Simulation summary

HSE06 hybrid DFT run on Ba₂CeTiO₆ (No. 123) finished: calculated lowest direct bandgap = 4.012 eV
GGA-PBEsol run on sodium hexafluoroantimonate(V) (No. 225), +1.6% strain along [110], no Poisson relaxation finished: average nearest-neighbour interatomic distance = 1.959 Å, shortest center-to-vertex distance in the F coordination polyhedron = 1.910 Å, longest F bond length in the first coordination shell = 1.910 Å
PET-MAD-S 1.6 (machine-learned potential) run on rock-salt ScN (Fm-3m), +1% uniaxial strain along [001] (remark: without LO-TO splitting) finished: highest-frequency Γ mode without LO–TO splitting = 371 cm-1 [experiment: ScN (Fm-3m): highest zone-centre phonon = 340.7 cm⁻¹ (film, spectroscopic ellipsometry)]
GGA-PBEsol run on HfZr2TiO8 (P-42m), at 2.5 GPa finished: ΔV/V0 = -1.043 %